1. GeP (space group C2/m, monoclinic), atomically thin sheet, 2 ML: PBE0@PBE calculated Eg 1.8 eV [lab value: bulk GeP (C2/m): band gap = 0.9 eV]
2. InGaN2(11-20) surface (space group P3m1, trigonal), 5.0 Å slab: HSE06@PBE calculated Eg 1.6 eV [lab value: In0.5Ga0.5N (alloy, wurtzite, P63mc): band gap = 1.75 eV (film, 295 K, optical absorption)]
3. NbMn(10-10) surface (space group R-3m, rhombohedral), 4.3 Å slab: DFT-LDA (remark: doubtful) calculated Eg 0.0 eV
4. 1T-HfSe2 (space group P-3m1, trigonal), atomically thin sheet, 3 ML: r2SCAN+rVV10 calculated Eg 0.9 eV [lab value: bulk HfSe2 (P-3m1): band gap = 1.31 eV (20 K, transmittance and thermoreflectance)]
5. InGaPAs (space group R3m), (11-20) surface, 4.1 Å film: GGA-PBEsol calculated Eg 1.7 eV
6. MgZnSi2O6 (space group Cm, monoclinic): GGA-PBEsol calculated Eg 3.4 eV
7. Ge2SeTe (space group Pmc21, orthorhombic), atomically thin sheet, 2 ML: DFT-LDA (remark: doubtful: the cells may differ in a second way, such as a distortion that only some of them made, so their differences needn't come from the stated change) calculated Eg 0.5 eV
8. CdZnSe2(010) surface (space group Cm, monoclinic), 4.1 Å slab: HSE06 hybrid DFT calculated Eg 3.4 eV [lab value: bulk CdZnSe2 (alloy, F-43m): band gap = 2.1 eV (experimental value quoted from Adachi's 2009 compilation)]